Computed values

PBEsol predicts that the (010) surface of Ti5TaCo6 (Cmmm) (12.5 Å film) has a magnetic moment per atom of 0.20 μB per atom.

r2SCAN+D4+SOC predicts that the CsZnInP<sub>2</sub>(010) surface (C2/m) (8.3 Å film) (remark: doubtful: it includes the strain energy of another functional's geometry) has a γ<sub>surf</sub> of 0.56 J m-2.

r2SCAN predicts that neutral lithium at an interstitial site in Ga<sub>4</sub>AlP<sub>4</sub>As (I-4) (30-atom cell, from the pure elements) has an E<sub>form</sub> of 0.72 eV.

PET-OMat-S (machine-learned potential) gives Cu<sub>3</sub>AgCd<sub>2</sub>Ge<sub>2</sub>S<sub>4</sub>Se<sub>4</sub> (C2) a K<sub>0</sub> of 58 GPa.

PBEsol predicts that Ca<sub>3</sub>Au<sub>4</sub>Ge<sub>2</sub> (C2/m) has a V/N of 21.2 Å³/atom.

r2SCAN gives scandium substituting for titanium (10-fold site) in Ti<sub>3</sub>Cu<sub>4</sub> (I4/mmm) (1 in 15) a DOS near E<sub>F</sub> (about ±0.4 eV) of 0.494 states/eV per atom, a spin polarization P close to the Fermi level of 5.32 %, a total magnetic moment per cell of 1.639 μ_B and a max. atomic spin moment m<sub>s</sub> of 0.356 μ_B.

HISS gives the OsBiSe(010) surface (P2<sub>1</sub>/c) (12.8 Å film) an electron affinity (EA) of 4.38 eV.

N12 predicts that a neutral vanadium vacancy defect in VRu<sub>2</sub>Zn (Fm-3m) (32-atom cell) has a DOS near E<sub>F</sub> (about ±0.4 eV) of 0.912 states/eV per atom.

r2SCAN gives magnesium substituting for tantalum in C15 TaV<sub>2</sub> (Fd-3m) (1 in 8) a substitutional energy of 2.19 eV.

HSE06 gives a neutral Ga-on-As antisite (site 3 of 6) in In6GaPAs6 (P1) (42-atom cell, from the pure elements) (remark: doubtful: it includes the strain energy of another functional's geometry) an E<sub>form</sub> of 2.41 eV.

HSE06 gives ordered GeS<sub>0.125</sub>Se<sub>0.875</sub> (Cm) a calculated largest E<sub>g</sub> near the Fermi energy of 1.401 eV and a calculated energy separation between the highest filled and lowest empty states of 1.401 eV.

r2SCAN+D3(BJ)-ATM predicts that the Ca<sub>2</sub>Pd<sub>6</sub>Ga(001) surface (C2/m) (5.9 Å film) (remark: doubtful) has a work function Φ of 4.79 eV.

HSE06 gives the (001) surface of VCuAl (P4/nmm) (8.4 Å film) a DOS near E<sub>F</sub> (about ±0.2 eV) of 0.381 states/eV per atom.

HSE12 predicts that Ge substituting for Ga in Ba2GaSn6 (Fm-3m) (1 in 4) has a DOS near E<sub>F</sub> (about ±0.4 eV) of 0.392 states/eV per atom.

LDA gives a neutral chlorine vacancy defect (site 2 of 2) in ScAlCl<sub>6</sub> (R3) (32-atom cell) a total magnetic moment per cell of 0.999 μ_B and a max. atomic spin moment m<sub>s</sub> of 0.298 μ_B.

PBEsol predicts that Ni<sub>2</sub>AuSn<sub>2</sub> (P3m1) has a minimum optical phonon frequency ω<sub>min</sub> at the Γ point (imaginary modes negative) of 64.45 cm⁻¹.

PBEsol+D3(BJ) predicts that a neutral antimony vacancy defect (4-fold site) in RbMg<sub>4</sub>Sb<sub>3</sub> (P4/mmm) (32-atom cell) has a max. atomic spin moment m<sub>s</sub> of 0.027 μ_B.

PBEsol predicts that a neutral nitrogen vacancy defect (site 2 of 3) in Sc<sub>6</sub>N<sub>5</sub> (C2/m) (33-atom cell) has a DOS near E<sub>F</sub> (about ±0.4 eV) of 0.301 states/eV per atom.

DD-r2SCANH predicts that phosphorus substituting for sulfur (site 2 of 2) in Cd<sub>5</sub>OS<sub>4</sub> (I-4m2) (1 in 12) has a calculated largest E<sub>g</sub> near the Fermi energy of 1.334 eV, a calculated energy separation between the highest filled and lowest empty states of 1.334 eV, a total magnetic moment per cell of 1 μ_B and a max. atomic spin moment m<sub>s</sub> of 0.460 μ_B.

r2SCAN+D3(BJ) gives a sheet of Ga3SeS2 (Cm) (2 layers) an orientationally averaged effective hole mass (harmonic average) of 4.286 m_e.

WC predicts that lanthanum substituting for barium in Ba<sub>2</sub>Au<sub>3</sub>AgGa<sub>4</sub> (C222) (1 in 6) has a DOS near E<sub>F</sub> (about ±0.4 eV) of 0.527 states/eV per atom.

LDA gives the (110) surface of Ti4NiZn (P4/mmm) (6.3 Å film) a work function Φ of 3.58 eV.

r2SCAN predicts that zinc substituting for palladium (11-fold site) in NbPd<sub>5</sub>Al (P4/mmm) (1 in 20) has a DOS near E<sub>F</sub> (about ±0.4 eV) of 0.666 states/eV per atom.

SevenNet-l3i5 (machine-learned potential) gives strontium titanate (P2<sub>1</sub>/m) a V/N of 16.7 Å³/atom. As measured, SrTiO3 (Pm-3m) has a volume of 11.85 Å³/atom (diffraction).

PET-OMAD-S (machine-learned potential) predicts that iodine substituting for selenium (next to 6 Pb) in MgPb<sub>2</sub>Se<sub>3</sub> (P-3m1) (1 in 12) has a substitutional energy of 0.46 eV.

r2SCAN predicts that the (11-20) surface of CoAuAgSn2 (P3m1) (4.3 Å film) has a calculated band gap of 0.00 eV.

r2SCAN gives C substituting for B in alpha-MoB2 (P6/mmm) (1 in 16) a substitutional energy of 1.94 eV.

HSE06 predicts that the Al<sub>2</sub>B<sub>2</sub>P<sub>3</sub>Sb(11-20) surface (R3m) (7.3 Å film) has an electron affinity (EA) of 4.24 eV.

HSE12s gives Zr<sub>2</sub>BN (Cmcm) a DOS near E<sub>F</sub> (about ±0.2 eV) of 0.255 states/eV per atom.

HSE06 gives a neutral aluminum vacancy defect (site 5 of 6) in Ga<sub>2</sub>Al<sub>6</sub>N<sub>7</sub>P (P3m1) (48-atom cell, from the pure elements) (remark: doubtful: it includes the strain energy of another functional's geometry) an E<sub>form</sub> of 1.43 eV.

r2SCAN predicts that iodine substituting for selenium (site 4 of 4) in ordered CdSe<sub>0.5</sub>Te<sub>0.5</sub> (Cm) (1 in 8) has a lattice parameter a of 30.56 Å, a b lattice parameter of 4.547 Å, a cell parameter along the c axis of 7.855 Å, an average distance from the impurity site to the 4 nearest atoms of 3.076 Å and an atomic volume change ΔΩ/Ω<sub>0</sub> of 3.033 %.

HSE06+D3(BJ) gives antimony substituting for selenium (site 1 of 2) in Sn<sub>3</sub>S<sub>4</sub>Se<sub>2</sub> (P3m1) (1 in 14) a calculated largest E<sub>g</sub> near the Fermi energy of 0.617 eV, a calculated energy separation between the highest filled and lowest empty states of 0.000 eV, a total magnetic moment per cell of 1 μ_B and a max. atomic spin moment m<sub>s</sub> of 0.279 μ_B.